Simulation summary

[HSE06@PBE] (0001)-oriented GaInO3 surface [R-3], film thickness 19.1 Å: ionization potential = 7.43 eV
[r²SCAN] (001)-oriented wolframite-type nickel tungsten oxide surface, film thickness 9.8 Å: ionization potential = 6.89 eV
[PBE+D3(BJ)] GaInSeTe [P3m1], two-dimensional crystal, 2-layer-thick film (remark: doubtful): ionization potential = 5.41 eV
[PBE] (110)-oriented sodium nitrite surface [Imm2], film thickness 6.1 Å: ionization potential = 5.78 eV
[PBE] (101)-oriented bismuth oxyselenide surface [I4/mmm], film thickness 11.1 Å: ionization potential = 4.50 eV [observed: Bi2O2Se (I4/mmm): ionisation energy 5.1 eV (n-type, valence band level)]
[LDA] (110)-oriented zinc-blende ZnS surface [F-43m], film thickness 5.7 Å: ionization potential = 6.24 eV [observed: ionisation energy 7.5 eV ((110) face, photoemission)]
[r²SCAN] (110)-oriented B2 caesium hydride surface, film thickness 16.3 Å: ionization potential = 3.00 eV
[optB88-vdW] InAl2P3 [I-4m2], (100) surface, 7.9 Å film: ionization potential = 5.81 eV
[rev-vdW-DF2] diamond cubic Si [Fd-3m], (110) surface, 9.7 Å film, hydrogen-capped: ionization potential = 4.74 eV
[PBE] (010)-oriented β-NaFeO2-type magnesium silicon nitride surface, film thickness 16.2 Å: ionization potential = 5.48 eV
[PBE] InGa3AlAs5 [Cm], (010) surface, 6.2 Å film: ionization potential = 5.09 eV
[PBEsol] ordered Mo0.25W0.75S2 [R3m], two-dimensional crystal, 2-layer-thick film (remark: doubtful): ionization potential = 5.31 eV
[LDA] SSeW [P-3m1], two-dimensional crystal, 1-layer-thick film (remark: doubtful): ionization potential = 6.01 eV
[HSEsol] ordered Hf0.5Ti0.5S2 [P2/m], two-dimensional crystal, 2-layer-thick film (remark: doubtful: the step to a band edge, which was taken from another method's bands, may not hold here): ionization potential = 6.51 eV
[HSE06] Br4CaCd, two-dimensional crystal: ionization potential = 8.27 eV
[rVV10] platinum disulphide [P-3m1], two-dimensional crystal, 1-layer-thick film: ionization potential = 6.51 eV
[PBEsol] ZnSiN2 [R3m], (11-20) surface, 4.6 Å film: ionization potential = 5.62 eV
[PBE] ordered WSe0.25S1.75, two-dimensional crystal (remark: doubtful): ionization potential = 5.59 eV
[HSE06@PBE] (010)-oriented ordered AlP0.6As0.4 surface [Imm2], film thickness 9.8 Å: ionization potential = 6.06 eV
[HSE06@PBE] (11-20)-oriented BiSeTeTl surface [R3m], film thickness 8.7 Å: ionization potential = 4.81 eV
[r²SCAN] (010)-oriented Li2O2Pd surface [Immm], film thickness 7.6 Å: ionization potential = 4.17 eV
[PBE+D3] cadmium monoxide, (001) slab, ~12 Å thick, outermost Cd replaced by Mg: ionization potential = 4.91 eV
[r²SCAN] Ge2N2O, (110) slab, ~9 Å thick, outermost N replaced by Sb: ionization potential = 5.04 eV
[LAK] LiC [Immm], (100) surface, 9.1 Å film: ionization potential = 6.30 eV
[PBE] corundum-type In2O3 [R-3c], (0001) surface, 7.4 Å film: ionization potential = 6.55 eV [observed: In2O3 (Ia-3): ionisation energy 8.15 eV]
[HSE06@PBE] ordered W0.5Mo0.5S2 [Cm], two-dimensional crystal, 2-layer-thick film (remark: doubtful): ionization potential = 5.55 eV
[SCAN] N2PbSi [P3m1], two-dimensional crystal, 1-layer-thick film (remark: doubtful): ionization potential = 6.21 eV
[PBEsol] PbSe, sheet: ionization potential = 4.42 eV
[HSEsol] (11-20)-oriented wurtzite indium mononitride surface [P6_3mc], film thickness 7.1 Å: ionization potential = 6.04 eV
[r2SCAN+D3(BJ)-ATM] (110)-oriented ordered Sc0.75In0.25N surface [P4/mmm], film thickness 9.1 Å: ionization potential = 4.03 eV
[PBEsol] Hg2SeTe [R3m], (11-20) surface, 4.5 Å film: ionization potential = 5.16 eV
[HSE06@PBE] (010)-oriented stannous sulfide surface [Pnma], film thickness 4.0 Å: ionization potential = 5.56 eV [observed: SnS (Pnma): ionisation energy 4.71 eV (single crystal, 300 K, XPS)]